According to PBEsol, a N dopant on an O site (site 5 of 7) in BaH2O14P4Si (P-1, no. 2) (dopant: N, 7.14%) (remark: doubtful: the result may have an error that comes from the set-up or the analysis) has a maximum spin magnetic moment on a single atom of 0.280 Bohr magnetons.

According to PBEsol+U, a (010) film of Ca2MnO4 (~14 Å thick, indexed on the ordered crystal's axes, outermost Ca replaced by Pb) has a maximum spin magnetic moment on a single atom of 3.185 Bohr magnetons.

At the r2SCAN+D3(BJ) level, a sheet of CoC4N2H8O4 (C2/m, no. 12) (2-layer-thick film) shows a maximum spin magnetic moment on a single atom of 2.647 Bohr magnetons.

At the PBEsol level, α-Gd2S3 shows a maximum spin magnetic moment on a single atom of 6.926 Bohr magnetons.

According to revTPSS, RaMnTeO6 (P312) has a maximum spin magnetic moment on a single atom of 2.738 Bohr magnetons.

At the PBE0-1/3 level, a W dopant on a Ti site in perovskite O3TiY (1-in-8 replacement) (remark: doubtful: differences from other cells or methods may come from unequal k-meshes, smearings or other settings) shows a maximum spin magnetic moment on a single atom of 1.629 Bohr magnetons.

At the HSEsol level, the (100) surface of SrMnPdAs2 (I-4m2) (8.3 Å film) shows a maximum spin magnetic moment on a single atom of 4.000 Bohr magnetons.

At the HSE06+D3(BJ) level, a sheet of HfSe8TiV2 (C2/m, no. 12) (2-layer-thick film) shows a maximum spin magnetic moment on a single atom of 1.659 Bohr magnetons.

According to r2SCAN, Sc2MnTeO8 (Cmmm) has a maximum spin magnetic moment on a single atom of 2.651 Bohr magnetons.

According to BEEF-vdW, AlCoMn2 (F-43m, no. 216) (remark: doubtful: the moment doesn't fit the electron count, so bands are partly filled on this k-mesh) has a maximum spin magnetic moment on a single atom of 3.213 Bohr magnetons.

According to HSE06, a (001) film of CeClTe (thickness: approx. 8 Å) has a maximum spin magnetic moment on a single atom of 0.992 Bohr magnetons.

According to HSE06, a Re dopant on a Sn site in Cd2O4Sn (Pbam, no. 55) (1-in-4 replacement) (remark: doubtful: differences from other cells or methods may come from unequal k-meshes, smearings or other settings) has a maximum spin magnetic moment on a single atom of 1.802 Bohr magnetons.

According to HLE16, a sheet of Ca2I6Mn has a maximum spin magnetic moment on a single atom of 4.619 Bohr magnetons.

At the PBEsol+SOC level, Al2O7Sm2Sr (I4/mmm, no. 139) shows a maximum spin magnetic moment on a single atom of 4.970 Bohr magnetons and a largest absolute orbital contribution to an atom's magnetic moment of 1.801 Bohr magnetons.

At the HISS level, F6Mn2Sr (P-31m, no. 162) shows a maximum spin magnetic moment on a single atom of 4.489 Bohr magnetons.

At the LDA level, Mo3Te8V (P-6m2, no. 187) (remark: doubtful: the moment doesn't fit the electron count, so bands are partly filled on this k-mesh) shows a maximum spin magnetic moment on a single atom of 1.177 Bohr magnetons.

According to PBEsol, the (100) surface of UOS (P4/nmm) (3.7 Å film) has a maximum spin magnetic moment on a single atom of 1.574 Bohr magnetons.

At the r2SCAN level, monoclinic GdNbO4 shows a maximum spin magnetic moment on a single atom of 6.750 Bohr magnetons.

According to LDA, Cd4MnS4Se (I-4, no. 82) has a maximum spin magnetic moment on a single atom of 4.032 Bohr magnetons.

According to HSE06, a sheet of Mg2MnI6 (P-31m) (1 layer) has a maximum spin magnetic moment on a single atom of 4.541 Bohr magnetons.

At the LDA+SOC level, CeRh2Ge2 (I4/mmm) (remark: doubtful) shows a maximum spin magnetic moment on a single atom of 0.240 Bohr magnetons. When it is measured, the ordered moment is 2.15 μB (for Ce).

At the r2SCAN level, La2MgMnO6 (R-3, no. 148) shows a maximum spin magnetic moment on a single atom of 2.597 Bohr magnetons.

At the r2SCAN+rVV10 level, AlCoPtTi (R3m, no. 160) shows a maximum spin magnetic moment on a single atom of 1.659 Bohr magnetons.

According to r2SCAN+rVV10, In2MnNiO6 (P2_1/c, no. 14) has a maximum spin magnetic moment on a single atom of 2.766 Bohr magnetons. In experiments on it, the ordered moment is 3 μB (for Mn, 1.5 K, neutron powder diffraction).